First-principles data

At the HSE06 hybrid DFT level, AgGa₂Mg₆ in P6̄2m, hexagonal shows a K0 of 49 GPa. At the PET-OMAD-S (machine-learned potential) level, Cd₂Zr in I4₁/amd, tetragonal (-1.5% biaxial strain parallel to (001)) shows a strain energy Es of 3.308 meV atom⁻¹ and a mean in-plane stress (negative in compression) of -1.822 GPa. According to r2SCAN meta-GGA, C₂In₁₂NP₃ in P1, triclinic has a unit cell dimension a of 6.351 Å, a lattice parameter b of 7.441 Å, a c-axis lattice parameter of 8.241 Å, a calculated density of 6.766 g/cm3, a mean NN distance of 2.458 Å and a minimum first-shell distance around N of 2.359 Å. At the DFT (PBEsol) level, Al₇As₇BiIn in Cm, monoclinic shows an atomic volume of 24 Å³ per atom. At the HISS level, NaO₃Ta in Pnma, orthorhombic (at p = 3 GPa) shows an atomic volume of 12 Å³ per atom. Measurements on NaO3Ta (Pnma) at ambient pressure find a volume of 11.74 Å³/atom (diffraction). According to rVV10, C₂N₄O₄Te₃ in C2/c, monoclinic has a formation enthalpy of 0.4 eV/atom. At the SevenNet-0 (machine-learned potential) level, B₂OTi₃ in C2/c, monoclinic shows a formation enthalpy of -1.2 eV/atom. According to MACE-MPA-0 (machine-learned potential), CaFeNiSi₂ in I4̄m2, tetragonal has a C44 of 70.41 GPa, a Poisson's ratio (Hill) of 0.238, a longitudinal acoustic velocity (polycrystalline average) of 6.486 km s⁻¹, a S-wave velocity of the polycrystalline material of 3.802 km s⁻¹ and a Debye temperature from elastic wave velocities of 504.1 K. According to DFT (PBEsol), Sc3CoAu2 in P4/mmm has a formation enthalpy of -0.7 eV/atom. At the r2SCAN meta-GGA level, Cu₂Fe₃Ho in P6/mmm, hexagonal shows an electronic density of states near the Fermi level (within about 0.2 eV) of 1.031 states/eV per atom, a spin polarisation near the Fermi level of -61.75 % and a max. atomic spin moment ms of 3.749 μ_B. At the non-SCC DFTB (tight binding) level, O₂Si in P2₁/c, monoclinic (-1.5% biaxial strain parallel to (100)) shows an atomic volume of 15 Å³ per atom. In the lab, unstrained O2Si (P3221) shows a volume of 12.55 Å³/atom (diffraction). According to r2SCAN meta-GGA, RhAgP2O8 in C2/m (+2% biaxial strain in the (001) plane) (remark: doubtful) has an electronic density of states near the Fermi level (within about 0.4 eV) of 0.437 states/eV per atom and a strain energy Es of 4.868 meV atom⁻¹. According to DD-r²SCANH, Al₃NO₇ in R3m, rhombohedral has a calculated min. direct gap of 6.060 eV. At the DFT-LDA level, Cs2Se5 in C2/m shows an atomic volume of 31 Å³ per atom. According to BLYP, 1T-PdSe₂ in P3̄m1, trigonal (octahedral 1T input geometry) has an electronic density of states near the Fermi level (within about 0.2 eV) of 0.411 states/eV per atom and a mean carrier speed at the Fermi energy of 5.405 10⁵ m/s. According to r²SCANh, Cl₂Xe in I4/mmm, tetragonal has a calculated min. direct gap of 4.345 eV.